Relaxed structures from a DFT study of Ca on B's site in BN (F-43m)

They can include metastable forms and reference structures, such as a clean host or a free molecule. Learned potentials proposed many of the starting structures, and made any amorphous part.

A periodic cell (B139CaN140, charge -1), relaxed in r2SCAN with forces of up to 0.17 eV/Å left:
280
Lattice="0 -10.829 -7.2194 10.829 7.2194 0 7.2194 0 10.829" pbc="T T T"
Ca 0.003 -10.828 -7.214
N 2.769 -8.064 -6.31
N 1.138 -9.691 -6.082
N 9.691 -4.746 -6.084
B 3.63 -9.012 -5.397
B 1.823 -7.199 -5.402
B 5.416 -7.222 -5.408
B 7.201 -5.43 -5.398
B 8.977 -3.664 -5.368
B 10.884 -1.755 -5.368
N 2.765 -9.92 -4.45
N 0.909 -8.06 -4.454
N 4.524 -8.117 -4.499
N 2.72 -6.305 -4.507
N 6.309 -6.325 -4.5
N 4.521 -4.511 -4.515
N 8.065 -4.52 -4.453
N 6.321 -2.707 -4.515
N 9.932 -2.712 -4.511
B 1.817 -9.007 -3.589
B 3.615 -7.214 -3.604
B 7.216 -7.227 -3.598
B 1.811 -5.413 -3.611
B 5.413 -5.415 -3.604
B 9.009 -5.43 -3.585
B 3.621 -3.614 -3.617
B 7.201 -3.614 -3.589
B 10.825 -3.609 -3.612
B 9.028 -1.807 -3.615
B 10.833 0.026 -3.588
N 2.712 -8.109 -2.695
N 6.318 -8.125 -2.698
N 4.514 -6.315 -2.705
N 8.115 -6.327 -2.69
N 2.72 -4.521 -2.715
N 6.306 -4.511 -2.694
N 9.921 -4.516 -2.7
N 4.529 -2.715 -2.717
N 8.12 -2.705 -2.702
N 11.728 -2.701 -2.706
N 6.321 -0.904 -2.711
N 9.923 -0.896 -2.703
N 8.121 0.901 -2.709
N 11.732 0.922 -2.692
B 3.608 -9.018 -1.803
B 5.414 -7.214 -1.806
B 3.615 -5.416 -1.805
B 7.215 -5.411 -1.802
B 10.826 -5.417 -1.802
B 1.82 -3.628 -1.819
B 5.416 -3.613 -1.801
B 9.023 -3.609 -1.804
B 12.625 -3.607 -1.811
B 3.634 -1.82 -1.82
B 7.222 -1.804 -1.804
B 10.825 -1.8 -1.807
B 5.417 -0.003 -1.807
B 9.022 0.001 -1.804
B 12.632 0.011 -1.799
B 7.22 1.802 -1.805
B 10.828 1.815 -1.799
N 1.135 -1.137 -1.137
N 4.504 -8.109 -0.911
N 8.123 -8.125 -0.898
N 2.704 -6.308 -0.901
N 6.318 -6.305 -0.913
N 9.925 -6.321 -0.898
N 4.524 -4.523 -0.901
N 8.122 -4.511 -0.9
N 11.728 -4.512 -0.902
N 2.765 -2.763 -0.91
N 6.319 -2.707 -0.9
N 9.925 -2.705 -0.902
N 13.518 -2.703 -0.918
N 4.519 -0.908 -0.906
N 8.12 -0.902 -0.9
N 11.725 -0.895 -0.904
N 6.316 0.898 -0.902
N 9.922 0.905 -0.9
N 8.117 2.701 -0.902
N 11.732 2.711 -0.901
N 9.93 4.51 -0.896
B 1.851 -1.852 -0.053
B 5.4 -9.009 -0.018
B 3.602 -7.208 -0.003
B 7.216 -7.2 -0.018
B 5.418 -5.412 -0.003
B 9.025 -5.415 0.002
B 12.631 -5.415 0.001
B 3.629 -3.628 -0.003
B 7.22 -3.609 0.001
B 10.828 -3.609 -0.002
B 14.414 -3.604 -0.023
B 5.415 -1.807 0.001
B 9.023 -1.804 0
B 12.623 -1.799 -0.008
B 3.607 -0.003 0.001
B 7.217 -0.002 0.002
B 10.823 0.005 -0.001
B 5.407 1.796 0.003
B 9.019 1.805 0.003
B 12.63 1.813 0.002
B 7.196 3.585 0.006
B 10.825 3.615 0.003
B 8.975 5.366 0.054
N 6.308 -8.064 0.847
N 15.281 -2.698 0.843
N 4.501 -6.3 0.895
N 8.124 -6.313 0.901
N 11.73 -6.319 0.902
N 2.704 -4.508 0.904
N 6.318 -4.51 0.903
N 9.928 -4.51 0.901
N 13.531 -4.512 0.898
N 4.516 -2.71 0.905
N 8.123 -2.706 0.904
N 11.728 -2.704 0.899
N 2.708 -0.897 0.898
N 6.317 -0.904 0.905
N 9.924 -0.901 0.903
N 13.518 -0.889 0.892
N 4.512 0.899 0.909
N 8.117 0.899 0.907
N 11.723 0.909 0.902
N 6.301 2.688 0.907
N 9.918 2.704 0.909
N 8.062 4.451 0.912
N 11.721 4.513 0.898
B 7.166 -8.978 1.758
B 5.399 -7.195 1.79
B 9.021 -7.225 1.809
B 7.22 -5.414 1.804
B 10.83 -5.414 1.803
B 5.415 -3.608 1.806
B 9.025 -3.61 1.804
B 12.634 -3.607 1.8
B 16.196 -3.556 1.756
B 3.604 -1.801 1.803
B 7.219 -1.806 1.806
B 10.828 -1.803 1.803
B 14.416 -1.787 1.786
B 5.412 -0.004 1.81
B 9.022 -0.001 1.807
B 12.623 0.011 1.801
B 7.211 1.794 1.812
B 10.822 1.808 1.808
B 14.428 1.815 1.804
B 9.005 3.586 1.824
B 12.624 3.618 1.803
B 1.852 0.054 1.855
B 10.771 5.367 1.854
N 6.083 -9.694 2.472
N 8.117 -8.121 2.713
N 6.314 -6.31 2.702
N 9.932 -6.314 2.704
N 4.508 -4.508 2.706
N 8.124 -4.512 2.706
N 11.735 -4.51 2.703
N 15.339 -4.506 2.711
N 6.319 -2.709 2.709
N 9.928 -2.707 2.705
N 13.533 -2.702 2.699
N 4.515 -0.906 2.714
N 8.122 -0.905 2.709
N 11.729 -0.899 2.704
N 15.283 -0.842 2.696
N 6.315 0.895 2.715
N 9.923 0.9 2.711
N 13.517 0.921 2.705
N 8.111 2.689 2.721
N 11.723 2.708 2.712
N 13.531 4.516 2.707
N 11.723 6.323 2.711
N 9.915 4.453 2.769
B 7.22 -7.222 3.606
B 10.855 -7.198 3.614
B 5.412 -5.412 3.607
B 9.029 -5.417 3.606
B 12.644 -5.409 3.609
B 7.221 -3.612 3.609
B 10.835 -3.611 3.604
B 14.444 -3.607 3.606
B 5.415 -1.807 3.611
B 9.026 -1.807 3.609
B 12.637 -1.802 3.603
B 16.197 -1.756 3.553
B 3.631 0.004 3.636
B 7.218 -0.006 3.615
B 10.829 0 3.61
B 14.417 0.026 3.6
B 5.42 1.803 3.622
B 9.02 1.794 3.621
B 12.625 1.813 3.609
B 10.819 3.587 3.637
B 14.434 3.613 3.609
B 12.627 5.419 3.608
B 9.074 -8.977 3.664
N 8.128 -6.317 4.509
N 11.751 -6.302 4.513
N 6.317 -4.513 4.509
N 9.934 -4.514 4.506
N 13.54 -4.512 4.514
N 4.51 -2.708 4.511
N 8.125 -2.712 4.509
N 11.738 -2.709 4.504
N 15.342 -2.712 4.503
N 6.319 -0.907 4.516
N 9.93 -0.906 4.51
N 13.538 -0.898 4.504
N 17.152 -0.899 4.504
N 4.527 0.903 4.532
N 8.12 0.894 4.519
N 11.731 0.902 4.512
N 15.338 0.91 4.511
N 9.924 2.687 4.532
N 13.533 2.71 4.513
N 11.73 4.509 4.52
N 13.536 6.316 4.517
B 7.222 -5.422 5.406
B 10.841 -5.409 5.413
B 5.414 -3.609 5.412
B 9.031 -3.618 5.405
B 12.642 -3.609 5.411
B 7.222 -1.81 5.415
B 10.84 -1.809 5.404
B 14.447 -1.808 5.405
B 5.42 -0.001 5.425
B 9.027 -0.007 5.418
B 12.643 -0.002 5.405
B 16.248 -0.002 5.408
B 7.22 1.801 5.423
B 10.828 1.795 5.424
B 14.44 1.808 5.414
B 9.023 3.599 5.426
B 12.633 3.611 5.418
B 14.437 5.413 5.416
N 8.126 -4.528 6.299
N 6.317 -2.712 6.312
N 9.94 -2.719 6.299
N 8.127 -0.911 6.314
N 11.751 -0.905 6.298
N 15.345 -0.904 6.312
N 6.318 0.903 6.321
N 9.931 0.894 6.319
N 13.54 0.903 6.314
N 17.145 0.907 6.317
N 11.732 2.704 6.321
N 15.341 2.71 6.317
N 13.536 4.512 6.32
N 15.338 6.315 6.316
B 7.225 -3.634 7.195
B 9.043 -1.824 7.196
B 12.645 -1.807 7.209
B 7.222 -0.004 7.225
B 10.856 -0.01 7.198
B 14.443 -0.002 7.215
B 9.021 1.795 7.228
B 12.638 1.804 7.221
B 16.243 1.805 7.218
B 10.828 3.604 7.223
B 14.441 3.612 7.222
B 16.248 5.417 7.224
N 8.131 -2.767 8.062
N 6.323 -0.899 8.12
N 9.988 -0.914 8.063
N 8.117 0.893 8.123
N 11.739 0.901 8.119
N 9.925 2.702 8.126
N 13.54 2.707 8.122
N 17.144 2.705 8.119
N 15.343 4.514 8.124
B 7.273 -1.854 8.976
B 9.073 -0.057 8.977
B 10.827 1.798 9.029
B 12.635 3.608 9.024
B 16.247 3.614 9.029
B 14.443 5.419 9.027
N 9.93 0.894 9.933
N 11.736 2.707 9.925
N 13.534 4.509 9.925

A periodic cell (B139CaN140, charge +1, atomic moments summing to 1.6 μB), relaxed in r2SCAN with forces of up to 0.17 eV/Å left:
280
Lattice="0 -10.829 -7.2194 10.829 7.2194 0 7.2194 0 10.829" pbc="T T T"
Ca 10.837 -3.62 -7.066
N 2.766 -8.065 -6.299
N 1.191 -9.635 -6.047
N 9.631 -4.801 -6.045
B 3.647 -9.007 -5.396
B 1.825 -7.179 -5.401
B 5.415 -7.219 -5.408
B 7.181 -5.43 -5.397
B 8.94 -3.623 -5.348
B 10.846 -1.72 -5.349
N 2.76 -9.908 -4.454
N 0.92 -8.063 -4.457
N 4.525 -8.115 -4.497
N 2.721 -6.302 -4.504
N 6.306 -6.324 -4.498
N 4.518 -4.509 -4.511
N 8.068 -4.528 -4.457
N 6.318 -2.704 -4.513
N 9.932 -2.713 -4.519
B 1.819 -9.003 -3.571
B 3.616 -7.21 -3.6
B 7.213 -7.228 -3.597
B 1.808 -5.407 -3.608
B 5.408 -5.412 -3.601
B 9.005 -5.431 -3.57
B 3.615 -3.61 -3.613
B 7.19 -3.599 -3.582
B 10.825 -3.607 -3.598
B 9.014 -1.794 -3.603
B 10.821 0.033 -3.581
N 2.712 -8.107 -2.692
N 6.318 -8.124 -2.698
N 4.513 -6.313 -2.702
N 8.114 -6.325 -2.69
N 2.715 -4.517 -2.709
N 6.308 -4.509 -2.696
N 9.922 -4.513 -2.703
N 4.523 -2.711 -2.712
N 8.118 -2.703 -2.703
N 11.728 -2.702 -2.707
N 6.315 -0.901 -2.707
N 9.921 -0.897 -2.704
N 8.117 0.901 -2.708
N 11.731 0.919 -2.694
B 3.611 -9.019 -1.798
B 5.415 -7.214 -1.802
B 3.612 -5.413 -1.8
B 7.213 -5.41 -1.797
B 10.83 -5.416 -1.8
B 1.812 -3.625 -1.816
B 5.412 -3.61 -1.798
B 9.021 -3.605 -1.798
B 12.63 -3.608 -1.805
B 3.628 -1.814 -1.818
B 7.215 -1.799 -1.799
B 10.824 -1.798 -1.799
B 5.415 0.001 -1.805
B 9.015 0.003 -1.8
B 12.631 0.013 -1.793
B 7.214 1.802 -1.808
B 10.823 1.812 -1.797
N 1.087 -1.089 -1.111
N 4.508 -8.112 -0.907
N 8.125 -8.123 -0.903
N 2.704 -6.309 -0.898
N 6.318 -6.306 -0.908
N 9.928 -6.317 -0.903
N 4.519 -4.517 -0.899
N 8.121 -4.509 -0.902
N 11.73 -4.511 -0.904
N 2.749 -2.749 -0.907
N 6.315 -2.706 -0.9
N 9.924 -2.703 -0.902
N 13.523 -2.705 -0.915
N 4.513 -0.903 -0.902
N 8.117 -0.901 -0.898
N 11.725 -0.896 -0.903
N 6.314 0.901 -0.901
N 9.92 0.904 -0.899
N 8.114 2.701 -0.903
N 11.727 2.711 -0.898
N 9.923 4.509 -0.897
B 1.842 -1.845 -0.051
B 5.407 -9.013 -0.017
B 3.605 -7.211 0
B 7.221 -7.203 -0.016
B 5.417 -5.412 -0.001
B 9.027 -5.411 0
B 12.634 -5.416 -0.003
B 3.624 -3.625 0.003
B 7.22 -3.607 0.004
B 10.829 -3.606 -0.001
B 14.421 -3.608 -0.021
B 5.416 -1.805 0.004
B 9.022 -1.802 0.004
B 12.626 -1.8 -0.005
B 3.616 0.002 0
B 7.215 -0.001 0.004
B 10.823 0.003 0.003
B 5.411 1.799 0
B 9.015 1.799 0.002
B 12.629 1.808 0.005
B 7.188 3.58 -0.008
B 10.819 3.603 0.002
B 8.948 5.342 -0.002
N 6.316 -8.076 0.859
N 4.506 -6.304 0.899
N 8.126 -6.312 0.899
N 11.731 -6.317 0.897
N 2.703 -4.509 0.906
N 6.318 -4.511 0.903
N 9.929 -4.508 0.899
N 13.532 -4.513 0.897
N 4.514 -2.708 0.907
N 8.122 -2.706 0.904
N 11.731 -2.704 0.899
N 15.297 -2.703 0.856
N 2.703 -0.893 0.9
N 6.316 -0.904 0.907
N 9.925 -0.901 0.904
N 13.525 -0.894 0.895
N 4.513 0.902 0.909
N 8.116 0.9 0.907
N 11.725 0.906 0.904
N 6.303 2.694 0.907
N 9.916 2.701 0.909
N 8.062 4.455 0.922
N 11.716 4.515 0.901
B 7.187 -8.995 1.755
B 5.408 -7.2 1.79
B 9.031 -7.214 1.796
B 7.224 -5.411 1.803
B 10.832 -5.41 1.797
B 5.417 -3.611 1.809
B 9.027 -3.607 1.804
B 12.633 -3.609 1.799
B 16.212 -3.576 1.754
B 3.613 -1.81 1.809
B 7.221 -1.806 1.808
B 10.829 -1.804 1.804
B 14.421 -1.795 1.789
B 5.417 -0.005 1.811
B 9.022 -0.003 1.808
B 12.627 0.005 1.804
B 7.21 1.792 1.811
B 10.825 1.8 1.81
B 14.433 1.81 1.806
B 9.001 3.569 1.824
B 12.633 3.606 1.809
B 1.884 0.02 1.873
B 10.807 5.333 1.875
N 6.141 -9.75 2.509
N 8.125 -8.119 2.709
N 6.319 -6.314 2.704
N 9.934 -6.311 2.702
N 4.512 -4.513 2.708
N 8.127 -4.511 2.706
N 11.735 -4.511 2.703
N 15.337 -4.513 2.71
N 6.32 -2.71 2.709
N 9.93 -2.707 2.706
N 13.535 -2.706 2.702
N 4.515 -0.906 2.713
N 8.123 -0.905 2.71
N 11.732 -0.902 2.706
N 15.301 -0.859 2.697
N 6.315 0.896 2.716
N 9.925 0.899 2.711
N 13.525 0.913 2.707
N 8.109 2.689 2.721
N 11.727 2.706 2.712
N 13.532 4.512 2.707
N 11.719 6.326 2.703
N 9.905 4.457 2.764
B 9.096 -8.952 3.608
B 7.227 -7.211 3.604
B 10.859 -7.19 3.6
B 5.417 -5.413 3.609
B 9.031 -5.409 3.605
B 12.637 -5.409 3.605
B 7.223 -3.612 3.609
B 10.834 -3.608 3.604
B 14.432 -3.611 3.605
B 5.419 -1.812 3.613
B 9.027 -1.808 3.61
B 12.635 -1.804 3.606
B 16.208 -1.766 3.553
B 3.639 -0.007 3.64
B 7.221 -0.007 3.615
B 10.83 -0.003 3.61
B 14.424 0.018 3.603
B 5.424 1.803 3.623
B 9.022 1.791 3.62
B 12.631 1.804 3.61
B 10.832 3.58 3.639
B 14.44 3.605 3.611
B 12.64 5.407 3.617
N 8.129 -6.314 4.511
N 11.746 -6.305 4.514
N 6.319 -4.514 4.511
N 9.935 -4.512 4.507
N 13.536 -4.512 4.514
N 4.511 -2.712 4.51
N 8.126 -2.712 4.511
N 11.736 -2.708 4.507
N 15.342 -2.716 4.506
N 6.319 -0.908 4.514
N 9.93 -0.906 4.511
N 13.539 -0.9 4.507
N 17.158 -0.9 4.507
N 4.523 0.904 4.528
N 8.122 0.895 4.517
N 11.733 0.9 4.511
N 15.341 0.905 4.511
N 9.925 2.693 4.525
N 13.536 2.706 4.512
N 11.731 4.51 4.515
N 13.536 6.315 4.514
B 7.221 -5.415 5.41
B 10.839 -5.403 5.414
B 5.414 -3.612 5.413
B 9.029 -3.615 5.407
B 12.634 -3.606 5.414
B 7.222 -1.811 5.413
B 10.836 -1.808 5.407
B 14.436 -1.798 5.412
B 5.422 -0.004 5.421
B 9.028 -0.006 5.415
B 12.638 -0.002 5.408
B 16.239 0.006 5.415
B 7.223 1.8 5.42
B 10.831 1.795 5.419
B 14.438 1.804 5.415
B 9.025 3.601 5.425
B 12.638 3.606 5.417
B 14.441 5.408 5.416
N 8.125 -4.524 6.305
N 6.317 -2.714 6.31
N 9.937 -2.716 6.305
N 8.127 -0.91 6.312
N 11.745 -0.904 6.303
N 15.341 -0.902 6.314
N 6.319 0.902 6.317
N 9.933 0.897 6.314
N 13.536 0.901 6.315
N 17.144 0.907 6.319
N 11.733 2.706 6.315
N 15.339 2.707 6.316
N 13.536 4.51 6.316
N 15.338 6.313 6.311
B 7.22 -3.629 7.198
B 9.037 -1.819 7.198
B 12.636 -1.802 7.215
B 7.223 -0.004 7.214
B 10.85 -0.005 7.199
B 14.434 0.003 7.22
B 9.028 1.8 7.216
B 12.635 1.805 7.217
B 16.236 1.807 7.22
B 10.831 3.609 7.216
B 14.438 3.608 7.217
B 16.243 5.411 7.213
N 8.127 -2.756 8.075
N 6.319 -0.904 8.11
N 9.976 -0.911 8.076
N 8.124 0.897 8.112
N 11.736 0.902 8.119
N 9.929 2.707 8.119
N 13.536 2.706 8.118
N 17.142 2.704 8.121
N 15.34 4.511 8.12
B 7.252 -1.841 8.971
B 9.06 -0.036 8.971
B 10.834 1.808 9.016
B 12.634 3.609 9.015
B 16.236 3.605 9.018
B 14.434 5.41 9.014
N 9.93 0.901 9.931
N 11.736 2.71 9.923
N 13.531 4.509 9.923

A periodic cell (B139CaN140, atomic moments summing to 0.8 μB), relaxed in r2SCAN with forces of up to 0.20 eV/Å left:
280
Lattice="0 -10.829 -7.2194 10.829 7.2194 0 7.2194 0 10.829" pbc="T T T"
Ca 10.832 -3.607 -6.995
N 2.784 -8.05 -6.307
N 1.204 -9.625 -6.072
N 9.626 -4.81 -6.076
B 3.647 -9.003 -5.397
B 1.834 -7.18 -5.403
B 5.416 -7.22 -5.406
B 7.184 -5.436 -5.399
B 8.94 -3.655 -5.361
B 10.876 -1.717 -5.359
N 0.922 -8.057 -4.453
N 4.526 -8.114 -4.494
N 2.725 -6.298 -4.503
N 6.306 -6.326 -4.495
N 4.52 -4.507 -4.509
N 8.063 -4.528 -4.452
N 6.319 -2.704 -4.512
N 9.938 -2.717 -4.527
N 2.766 -9.909 -4.449
B 1.821 -9.002 -3.575
B 3.618 -7.208 -3.598
B 7.212 -7.23 -3.594
B 1.811 -5.406 -3.606
B 5.409 -5.413 -3.599
B 9.004 -5.433 -3.574
B 3.617 -3.609 -3.61
B 7.192 -3.607 -3.583
B 10.826 -3.608 -3.607
B 9.022 -1.801 -3.614
B 10.829 0.033 -3.582
N 2.714 -8.106 -2.69
N 6.317 -8.125 -2.694
N 4.513 -6.312 -2.698
N 8.113 -6.328 -2.688
N 2.715 -4.514 -2.707
N 6.306 -4.51 -2.692
N 9.922 -4.514 -2.704
N 4.523 -2.71 -2.71
N 8.121 -2.704 -2.706
N 11.729 -2.701 -2.707
N 6.318 -0.903 -2.71
N 9.924 -0.898 -2.707
N 8.119 0.899 -2.711
N 11.733 0.923 -2.692
B 3.611 -9.018 -1.796
B 5.415 -7.214 -1.799
B 3.612 -5.411 -1.798
B 7.213 -5.412 -1.797
B 10.829 -5.416 -1.802
B 1.811 -3.62 -1.814
B 5.412 -3.61 -1.798
B 9.022 -3.607 -1.802
B 12.629 -3.608 -1.808
B 3.624 -1.812 -1.816
B 7.218 -1.801 -1.803
B 10.825 -1.799 -1.803
B 5.415 -0.001 -1.807
B 9.018 0.001 -1.803
B 12.632 0.014 -1.793
B 7.215 1.799 -1.809
B 10.825 1.814 -1.797
N 1.069 -1.073 -1.089
N 4.507 -8.112 -0.904
N 8.123 -8.124 -0.899
N 2.704 -6.308 -0.896
N 6.318 -6.306 -0.906
N 9.926 -6.318 -0.902
N 4.519 -4.516 -0.896
N 8.121 -4.509 -0.901
N 11.729 -4.511 -0.905
N 2.747 -2.747 -0.904
N 6.317 -2.705 -0.9
N 9.925 -2.704 -0.903
N 13.522 -2.704 -0.914
N 4.514 -0.903 -0.903
N 8.118 -0.901 -0.9
N 11.725 -0.896 -0.903
N 6.314 0.899 -0.902
N 9.92 0.903 -0.9
N 8.11 2.696 -0.904
N 11.727 2.711 -0.898
N 9.917 4.501 -0.898
B 1.832 -1.838 -0.054
B 5.406 -9.014 -0.01
B 3.605 -7.21 0.002
B 7.219 -7.204 -0.013
B 5.416 -5.411 0
B 9.026 -5.412 0.001
B 12.633 -5.415 -0.003
B 3.621 -3.622 0.001
B 7.219 -3.607 0.002
B 10.829 -3.606 -0.002
B 14.421 -3.607 -0.019
B 5.414 -1.804 0.002
B 9.022 -1.803 0.001
B 12.627 -1.8 -0.005
B 3.612 0.003 0
B 7.215 -0.002 0.002
B 10.823 0.004 0.002
B 5.407 1.796 0.001
B 9.014 1.799 0.002
B 12.628 1.811 0.005
B 7.182 3.573 -0.002
B 10.816 3.605 0.001
B 8.942 5.334 0.013
N 6.316 -8.077 0.862
N 4.506 -6.304 0.9
N 8.126 -6.311 0.9
N 11.731 -6.316 0.896
N 2.701 -4.508 0.906
N 6.319 -4.509 0.904
N 9.929 -4.507 0.899
N 13.531 -4.513 0.897
N 4.513 -2.706 0.906
N 8.122 -2.705 0.904
N 11.73 -2.704 0.898
N 15.297 -2.705 0.858
N 2.705 -0.892 0.9
N 6.315 -0.903 0.907
N 9.924 -0.901 0.904
N 13.524 -0.893 0.896
N 4.513 0.9 0.909
N 8.114 0.898 0.908
N 11.724 0.906 0.904
N 6.295 2.686 0.908
N 9.913 2.698 0.91
N 8.046 4.439 0.913
N 11.712 4.511 0.902
B 7.188 -9 1.766
B 5.408 -7.203 1.792
B 9.031 -7.215 1.801
B 7.223 -5.411 1.804
B 10.833 -5.409 1.798
B 5.415 -3.609 1.807
B 9.027 -3.607 1.804
B 12.634 -3.608 1.799
B 16.219 -3.577 1.765
B 3.608 -1.805 1.807
B 7.219 -1.806 1.808
B 10.829 -1.803 1.803
B 14.425 -1.795 1.789
B 5.413 -0.004 1.812
B 9.02 -0.003 1.808
B 12.627 0.006 1.804
B 7.206 1.791 1.812
B 10.822 1.802 1.81
B 14.432 1.811 1.806
B 8.994 3.57 1.821
B 12.626 3.61 1.807
B 1.888 0.045 1.863
B 10.778 5.331 1.861
N 6.148 -9.759 2.517
N 8.131 -8.113 2.709
N 6.319 -6.313 2.704
N 9.939 -6.307 2.702
N 4.511 -4.511 2.707
N 8.127 -4.51 2.706
N 11.736 -4.509 2.703
N 15.331 -4.518 2.708
N 6.319 -2.709 2.709
N 9.93 -2.707 2.706
N 13.536 -2.706 2.701
N 4.514 -0.907 2.715
N 8.121 -0.905 2.711
N 11.731 -0.902 2.706
N 15.302 -0.859 2.698
N 6.313 0.894 2.718
N 9.923 0.898 2.712
N 13.524 0.914 2.706
N 8.106 2.686 2.723
N 11.724 2.705 2.714
N 13.53 4.513 2.706
N 11.716 6.329 2.695
N 9.904 4.451 2.769
B 16.215 -1.772 3.55
B 9.108 -8.944 3.623
B 7.231 -7.213 3.603
B 10.868 -7.184 3.606
B 5.416 -5.414 3.608
B 9.034 -5.41 3.605
B 12.643 -5.407 3.607
B 7.223 -3.611 3.609
B 10.836 -3.608 3.605
B 14.438 -3.612 3.604
B 5.418 -1.81 3.614
B 9.027 -1.808 3.611
B 12.638 -1.805 3.605
B 3.638 -0.001 3.641
B 7.219 -0.008 3.618
B 10.829 -0.004 3.611
B 14.425 0.016 3.601
B 5.423 1.804 3.625
B 9.019 1.79 3.622
B 12.629 1.805 3.61
B 10.823 3.58 3.639
B 14.438 3.608 3.61
B 12.633 5.412 3.608
N 8.133 -6.311 4.511
N 11.756 -6.298 4.514
N 6.319 -4.513 4.509
N 9.937 -4.511 4.509
N 13.538 -4.511 4.514
N 4.51 -2.711 4.51
N 8.126 -2.712 4.511
N 11.738 -2.708 4.507
N 15.343 -2.718 4.504
N 6.318 -0.908 4.517
N 9.93 -0.907 4.512
N 13.54 -0.901 4.506
N 17.163 -0.898 4.505
N 4.526 0.904 4.532
N 8.121 0.893 4.52
N 11.732 0.899 4.512
N 15.342 0.905 4.509
N 9.923 2.688 4.529
N 13.535 2.707 4.511
N 11.729 4.51 4.513
N 13.534 6.316 4.513
B 7.224 -5.416 5.409
B 10.845 -5.403 5.415
B 5.415 -3.612 5.413
B 9.031 -3.615 5.409
B 12.639 -3.607 5.414
B 7.223 -1.811 5.416
B 10.838 -1.808 5.409
B 14.442 -1.804 5.408
B 5.422 -0.002 5.425
B 9.027 -0.008 5.419
B 12.64 -0.004 5.407
B 16.247 0.003 5.411
B 7.222 1.799 5.425
B 10.828 1.794 5.422
B 14.44 1.804 5.413
B 9.023 3.599 5.427
B 12.635 3.607 5.415
B 14.439 5.41 5.415
N 8.126 -4.523 6.305
N 6.317 -2.714 6.311
N 9.937 -2.715 6.307
N 8.127 -0.911 6.315
N 11.746 -0.904 6.304
N 15.345 -0.904 6.311
N 6.318 0.902 6.322
N 9.932 0.895 6.317
N 13.538 0.9 6.313
N 17.146 0.908 6.318
N 11.732 2.704 6.315
N 15.34 2.706 6.314
N 13.535 4.51 6.315
N 15.337 6.314 6.312
B 7.223 -3.628 7.202
B 9.037 -1.818 7.205
B 12.638 -1.804 7.214
B 7.223 -0.004 7.222
B 10.848 -0.008 7.203
B 14.439 -0.001 7.216
B 9.025 1.799 7.221
B 12.635 1.803 7.217
B 16.24 1.807 7.219
B 10.83 3.608 7.218
B 14.439 3.608 7.217
B 16.244 5.412 7.217
N 8.124 -2.752 8.079
N 6.317 -0.905 8.111
N 9.972 -0.907 8.08
N 8.124 0.898 8.114
N 11.737 0.901 8.118
N 9.93 2.707 8.12
N 13.537 2.704 8.116
N 17.142 2.704 8.12
N 15.339 4.509 8.118
B 7.252 -1.832 8.986
B 9.05 -0.037 8.987
B 10.834 1.806 9.02
B 12.635 3.609 9.015
B 16.237 3.605 9.021
B 14.436 5.411 9.018
N 9.937 0.906 9.931
N 11.74 2.711 9.923
N 13.529 4.506 9.922
